DFT results

## NbIr (space group P4/mmm)
RPBE results
remark: the lattice has imaginary phonons at 295 K in one or more functionals
lattice constant a: 2.8877 Å
lattice constant c: 3.9049 Å
lab value: a = 2.85, c = 3.861 Å (diffraction)

## rutile TiO2 supercell (8 formula units) with 1 Sr and 2 Ta substituting for Ti atoms, minimum-energy configuration among those examined, no residual stress, sp. gr. Cm, rutile parent-cell axes (a ≤ b)
r2SCAN+rVV10 results
remark: not checked against measurements
lattice constant a: 4.851 Å
lattice constant b: 4.851 Å
lattice constant c: 3.071 Å
volume per formula unit: 35.97 Å³
largest deviation of a cell angle from 90°: 5.5 degrees

## sphalerite-type Al0.83Sc0.17N with La occupying 2.08% of the cation sublattice, fully relaxed Al39Sc8LaN48 supercell, one special quasi-random structure
r2SCAN+rVV10 results
remark: not checked against measurements
lattice constant a: 4.472 Å

## RP Ba3Zr2O7, (001) film at 0% biaxial strain, space group Cmcm, the ideal Ruddlesden-Popper cell's axes a ≤ b
LDA results
remark: not checked against measurements; functionals give different space groups
lattice constant a: 4.149 Å
lattice constant b: 4.149 Å
lattice constant c: 21.458 Å
volume per formula unit: 184.72 Å³
mean bond angle at the anions that join octahedra: 174.6 degrees

## Lu-substituted GaN in the layered hexagonal phase, kept flat, with Lu at 16.7% cation-site occupancy, in-plane lattice fixed to that of wurtzite (0001) at +1% biaxial strain, one Ga40Lu8N48 special quasirandom structure
r²SCAN results
remark: not checked against measurements
lattice constant a: 3.305 Å
lattice constant c: 4.989 Å

## polar orthorhombic (Pca21) Hf0.5Zr0.5O2 with Se on 3.12% of the anion sites, stress-free, one quasi-random Hf16Zr16O62Se2 cell
HSE06 results
remark: not checked against measurements
lattice constant a: 5.292 Å
lattice constant b: 5.097 Å
lattice constant c: 5.099 Å

## Ga-doped anatase TiO2 with 2 Ga on the Ti sublattice and 2 Li at interstitial sites per 8 f.u., lowest-energy configuration found, relaxed to zero stress, space group P-1, parent anatase axes with a ≤ b
r2SCAN+rVV10 results
remark: not checked against measurements
lattice constant a: 3.797 Å
lattice constant b: 3.871 Å
lattice constant c: 9.372 Å
volume per formula unit: 34.44 Å³
largest deviation of a cell angle from 90°: 0.2 degrees

## Ruddlesden-Popper Sr2SnO4, stress-free, space group P42/ncm, the ideal Ruddlesden-Popper cell's axes a ≤ b
LDA results
remark: this method missed its lab check
lattice constant a: 4.049 Å
lattice constant b: 4.049 Å
lattice constant c: 12.251 Å
volume per formula unit: 100.40 Å³

## Pca2₁ HfO2 with Y on 12.5% and Nb on 12.5% of the cation sites, fully relaxed Hf24Y4Nb4O64 supercell, one special quasi-random structure
LDA results
remark: not checked against measurements
lattice constant a: 5.196 Å
lattice constant b: 4.998 Å
lattice constant c: 5.021 Å

## In-doped AlN in the planar-constrained layered hexagonal phase (8.33% overall cation substitution, dopants only in every other (0001) plane), Al44In4N48 cell at its equilibrium lattice parameters
LDA results
remark: not checked against measurements
lattice constant a: 3.309 Å
lattice constant c: 4.201 Å

## Sc-alloyed AlN in the layered hexagonal phase (layers held flat, 25% Sc on cation sites, ordered in full columns along c), Al36Sc12N48 cell at its equilibrium lattice parameters
LDA results
lattice constant a: 3.365 Å
lattice constant c: 4.236 Å

## Y-substituted polar orthorhombic Hf0.5Zr0.5O2 with Y on 6.25% of cation sites and 1.56% of the O sites vacant to compensate it, (111) film, +3% epitaxial strain, one Hf15Zr15Y2O63 SQS supercell
r2SCAN+rVV10 results
remark: not checked against measurements
lattice constant a: 5.323 Å
lattice constant b: 5.124 Å
lattice constant c: 5.137 Å

## wurtzite AlN with 12.5% Sr and 12.5% Zr on the cation sublattice, fully relaxed Al36Sr6Zr6N48 supercell, one special quasi-random structure
r²SCAN results
remark: not checked against measurements
lattice constant a: 3.282 Å
lattice constant c: 5.177 Å

## layered hexagonal polymorph of Al0.67Sc0.33N (kept unbuckled) with beryllium on 18.8% of the metal sites and 6.25% of the nitrogen sites vacant for charge balance, fully relaxed Al23Sc16Be9N45 supercell, one special quasi-random structure
r2SCAN+rVV10 results
remark: not checked against measurements
lattice constant a: 3.406 Å
lattice constant c: 4.256 Å

## AlN:Sc (layered hexagonal, planarity enforced, 16.7% of cation sites, adjacent (0001) planes filled sequentially), Al40Sc8N48 cell at its equilibrium lattice parameters
r²SCAN results
lattice constant a: 3.380 Å
lattice constant c: 4.187 Å

## ScRh6P4 (space group P-6)
r²SCAN results
lattice constant a: 6.950 Å
lattice constant c: 3.682 Å